Calculated properties

compound, symmetry, case, functional, remark, result, experimental value
SrRuO3, I4/mcm, -, DFT-r2SCAN, -, DOS near EF (about ±0.4 eV) 0.301 states/eV per atom; spin polarization P close to the Fermi level -76.51 %; largest local magnetic moment (spin contribution) 1.431 Bohr magnetons, "SrRuO3 (Pnma): ordered moment 1.4 μB (for Ru, neutron powder diffraction)"
HgCl, I4/mmm, under biaxial strain of +2% in the (100) plane, r2SCAN+D3(BJ), -, strain energy Es 2.321 meV per atom; mean in-plane stress σ∥ (positive = tensile) 0.711 GPa, -
Ga5InN6, Cm, -, DFT-PBEsol, -, atomic volume 12.0 Å³/atom, -
ordered Ga0.75Al0.25P0.5As0.5, Cm, -, DFT-r2SCAN, doubtful: it includes the strain energy of another functional's geometry, formation energy per atom -0.53 eV per atom, -
rhombohedral V2O3, -, uniaxial strain ε = -2.4% along [0001], r2SCAN+rVV10, -, largest local magnetic moment (spin contribution) 1.490 Bohr magnetons, unstrained V2O3 (R-3c): ordered moment 1.2 μB (for V)
RbLiTa2O6, Amm2, -, HSE06@PBE, -, calculated band gap 4.28 eV, -
O3-KCrS2, -, antiferromagnetic order between adjacent (10-10) planes, WC, doubtful: it includes the strain energy of another functional's geometry, total energy with respect to the ferromagnetically initialized calculation 47.57 meV per Cr atom, -
CoFe, P-6m2, under biaxial strain of -1% in the (0001) plane, WC, -, net magnetic moment μ 1.93 μ_B/atom, unstrained CoFe (phase not stated): saturation moment per atom 2.4 μB (293 K)